Calculated properties

* Sb4SeTe5 (space group C2/m): PET-MAD-S 1.6+D3(BJ) (machine-learned potential) mean atomic volume 31.9 Å3/atom
* orthorhombic AlYLa2O6 (space group Amm2): B3LYP calculated band gap 4.71 eV
* tetragonal ordered Ba0.5Ca0.5MnO3 (space group P4/mmm), (001) in-plane biaxial strain of +1.5%, no out-of-plane cell relaxation: DFT-PBE (remark: not the ground state; doubtful) mean density of states in a window of roughly ±0.2 eV centred on EF 0.312 states/eV per atom, electron spin polarization in an energy window around EF 88.08 %
* orthorhombic ordered Sn0.5Si0.25Ge0.25O2 (space group Pmmm), (001)-plane biaxial strain: +2%: PET-OMAD-S (machine-learned potential) total energy per atom referenced to zero strain 14.53 meV atom⁻¹, average in-plane stress (tensile positive) 10.63 GPa
* monoclinic TaZrSi2 (space group Pm): MACE-MPA-0 (machine-learned potential) Hill shear modulus 101.4 GPa, Young's modulus (Voigt–Reuss–Hill average) 254.4 GPa, Voigt-Reuss-Hill Poisson ratio ν_VRH 0.255, speed of sound (longitudinal, polycrystalline) 6.085 km s⁻¹, vt (polycrystal) 3.491 km s⁻¹, θD from elastic constants 454.6 K
* monoclinic FeCo (space group P2_1/m): TPSS net magnetic moment μ 2.20 Bohr magnetons per atom; vs expt.: FeCo (ordered CsCl type, Pm-3m): saturation moment per atom = 2.5 μB (298 K, atomically ordered, approximate value)
* monoclinic SnMoS4 (space group P2/m): r2SCAN+rVV10 mean atomic volume 20.9 Å3/atom
* tetragonal Cu5FBr4 (space group I4/mmm), at 6 GPa: PET-OMat-S (machine-learned potential) mean atomic volume 17.4 Å3/atom
* hexagonal zinc sulphide: PBE0 calculated band gap 3.78 eV; vs expt.: band gap = 3.91 eV (2H, 2 K, gap at Gamma)
* hexagonal CrBN2 (space group P-6m2): WC net magnetic moment μ 0.28 Bohr magnetons per atom
* scrutinyite-type tin dioxide, uniaxially strained by -1.5% along [100]: rigid-ion Morse (force field) total energy per atom referenced to zero strain 1.514 meV atom⁻¹, stress along the uniaxial loading direction (positive for tension) -2.695 GPa
* rhombohedral Ni3Co (space group R-3m): WC net magnetic moment μ 0.86 Bohr magnetons per atom; vs expt.: Ni3Co (alloy, Fm-3m): saturation moment per atom = 0.9625 μB (magnetic induction)
* Fe4AsPCl2 (space group P4mm), no spin: DFT-r2SCAN (remark: doubtful: it includes the strain energy of another functional's geometry) energy difference E − E(FM start) 666.8 meV per Fe atom
* Li3PTe4 (space group I-42m): DFT-r2SCAN calculated direct gap Eg,dir 1.261 eV
* RbO4Cl (space group F-43m), +2.4% biaxial strain in the (001) plane: DFT-PBE effective mass of electrons 0.59 m_e
* tetragonal GaPb2SbO6 (space group P4/mmm), (100)-plane biaxial strain: -1%: PBE0@PBE calculated band gap 2.44 eV